Simulation summary

[rev-vdW-DF2] cubic InGa3 (space group Pm-3m, #221): formation energy = 0.04 eV/atom
[HSE06] rhombohedral Ga3AlO6 (space group R-3, #148): calculated band gap = 4.83 eV [expt.: Al0.5Ga1.5O3 (alloy, monoclinic beta, C2/m): band gap 5.15 eV (film, XPS energy loss onset)]
[r2SCAN] CaBi2 (space group I41/amd): resistivity at 300 K = 39.9 μΩ cm [expt.: CaBi2 (Cmcm): resistivity 47.34 μΩ cm (single crystal, 300 K, PPMS)]
[r2SCAN] rhombohedral TiNbN2 (space group R-3m, #166): magnetic moment = 0.00 μB/atom
[r2SCAN+U] SrCu2O2 (space group I41/amd): magnetic moment = 0.00 μB/atom
[r2SCAN] L12 FePd3 (space group Pm-3m, #221): magnetic moment = 1.11 μB/atom [expt.: saturation moment per atom 1 μB (Cu3Au type, approximate value)]
[r2SCAN with the gap of HSE06, with independent particles] zinc-blende GaN (space group F-43m): highest principal refractive index at 532 nm = 2.34
[r2SCAN+rVV10] cubic TlBiTe2 (space group Fd-3m, #227): magnetic moment = 0.00 μB/atom
[r2SCAN] cubic LiMgPt6(111) surface (space group Fm-3m, #225): surface energy = 1.55 J/m2
[r2SCAN's bands fitted to HSE06's (with spin-orbit coupling)] monoclinic AgP2 (space group P2_1/c, #14), temperature: 600, bands: hse06, carriers: holes, doping: 19: band gap of the bands used, in HSE06 with spin-orbit coupling = 1.23 eV
[r2SCAN] rhombohedral Nb3BN (space group R-3, #148): bulk modulus = 247 GPa
[Boltzmann equation in PET-MAD, on a structure that the potential relaxed and DFT didn't] orthorhombic BaLaAlO4 (space group P2_12_12_1, #19), temperature: 600: share of the lattice thermal conductivity that is tunnelling between modes at 600 K by the Boltzmann equation in a learned potential = 42.23 %, share of the heat-carrying phonons' scattering that is by four-phonon collisions at 600 K by the Boltzmann equation in a learned potential = 8.7 %, free path beyond which half of the heat is carried at 600 K by the Boltzmann equation in a learned potential = 7.0 nm, lattice thermal conductivity along a at 600 K by the Boltzmann equation in a learned potential = 1.30 W/(m K), lattice thermal conductivity along b at 600 K by the Boltzmann equation in a learned potential = 1.34 W/(m K), lattice thermal conductivity along c at 600 K by the Boltzmann equation in a learned potential = 1.18 W/(m K)
[HSE06] hexagonal HgGa2S2 (space group P-6m2, #187): calculated least direct gap = 1.65 eV
[r2SCAN] tetragonal TaOsSb3 (space group P-4c2, #116): density = 11.51 g/cm³, energy above competing phases = 377 meV/atom, cohesive energy = 4.57 eV/atom
[r2SCAN] orthorhombic LaGaGeO5 (space group Pbam, #55): shear modulus = 74 GPa, Young's modulus = 195 GPa
[Ziman's formula (on r2SCAN's electron-phonon coupling, with PBEsol's spin-orbit correction)] tetragonal Ti4RuOs3 (space group P4/mmm, #123): rise of the phonon-limited resistivity with temperature at 300 K in r2SCAN, with any correction for spin-orbit coupling = 0.400 % per K
[r2SCAN] cubic LaB6 (space group Pm-3m, #221): shear modulus = 141 GPa, Young's modulus = 335 GPa [expt.: Young's modulus 478 GPa (CaB6 type)]
[HSE06] monoclinic BiBO3 (space group Cc, #9): formation energy = -1.86 eV/atom
[HSE06] Ba3Be4Si4B4O21 (space group P21): calculated band gap = 7.86 eV
[r2SCAN] monoclinic Na3Li8Er3O10 (space group C2/c, #15) (remark: 4f moments left out): magnetic moment = 0.00 μB/atom
[r2SCAN] 8H-SiC (space group P63mc): electronic permittivity = 6.59, lowest optical vibration at Γ = 115 cm⁻¹, highest vibration at Γ, with the longitudinal shift = 978 cm⁻¹, mean frequency of the polar vibrations = 797 cm⁻¹ [expt.: SiC (3C, F-43m): electronic permittivity 6.52]
[Boltzmann equation in PET-MAD, on a structure that the potential relaxed and DFT didn't] orthorhombic NaMgCl3 (space group Pnma, #62), temperature: 300: mean lattice thermal conductivity at 300 K by the Boltzmann equation in a learned potential = 1.31 W/(m K), lattice thermal conductivity in its best direction at 300 K by the Boltzmann equation in a learned potential = 1.40 W/(m K), lattice thermal conductivity in its worst direction at 300 K by the Boltzmann equation in a learned potential = 1.23 W/(m K), ratio of the best direction's lattice thermal conductivity to the worst's at 300 K by the Boltzmann equation in a learned potential = 1.14, mean lattice thermal conductivity with one isotope of each element at 300 K by the Boltzmann equation in a learned potential = 1.31 W/(m K), mean width of the phonons, as a share of their frequency, at 300 K by the Boltzmann equation in a learned potential = 5.70 %
[r2SCAN+rVV10] TaOBr3 (space group P42/mnm): formation energy = -1.65 eV/atom
[r2SCAN] cubic Rh2S (space group Fm-3m, #225): formation energy = -0.18 eV/atom
[r2SCAN] tetragonal La2ZnGaN2 (space group P4mm, #99): density = 6.78 g/cm³, energy above competing phases = 90 meV/atom, cohesive energy = 4.65 eV/atom, states at Fermi level = 0.24 per eV per atom
[a symmetry test for polarity (on r2SCAN+U's structure)] Y5V2O12 (space group P-1): ideal switching field = 0 MV/cm
[anisotropic Eliashberg theory in r2SCAN] YRh4Cd (space group F-43m), spin-orbit: if heavy: superconducting temperature by anisotropic Eliashberg theory in r2SCAN, with any correction for spin-orbit coupling = 3.2 K
[Boltzmann equation in PET-MAD, on a structure that the potential relaxed and DFT didn't] cubic MgAgP (space group F-43m, #216), temperature: 300: mean lattice thermal conductivity at 300 K by the Boltzmann equation in a learned potential = 4.37 W/(m K), lattice thermal conductivity in its best direction at 300 K by the Boltzmann equation in a learned potential = 4.37 W/(m K), lattice thermal conductivity in its worst direction at 300 K by the Boltzmann equation in a learned potential = 4.37 W/(m K), ratio of the best direction's lattice thermal conductivity to the worst's at 300 K by the Boltzmann equation in a learned potential = 1.00, mean lattice thermal conductivity with one isotope of each element at 300 K by the Boltzmann equation in a learned potential = 4.40 W/(m K), mean width of the phonons, as a share of their frequency, at 300 K by the Boltzmann equation in a learned potential = 3.81 %
[r2SCAN+U] orthorhombic Cu2V2O7 (space group Pnma, #62), temperature: 300 (remark: without scattering by spins): lattice thermal conductivity in its best direction at 300 K by the Boltzmann equation in r2SCAN+U = 1.77 W/(m K), mean lattice thermal conductivity with one isotope of each element at 300 K by the Boltzmann equation in r2SCAN+U = 1.72 W/(m K), lattice thermal conductivity along a at 300 K by the Boltzmann equation in r2SCAN+U = 1.60 W/(m K), lattice thermal conductivity along b at 300 K by the Boltzmann equation in r2SCAN+U = 1.77 W/(m K), lattice thermal conductivity along c at 300 K by the Boltzmann equation in r2SCAN+U = 1.76 W/(m K)
[HSE06] CsTaW2N6 (space group I41/amd): calculated band gap = 1.93 eV
[r2SCAN] monoclinic CsTlZnSiTe4(11-1) surface (space group C2/c, #15): surface energy = 0.14 J/m2
[optB86b-vdW] hexagonal BiInS2 (space group P6_3/mmc, #194): calculated band gap = 0.00 eV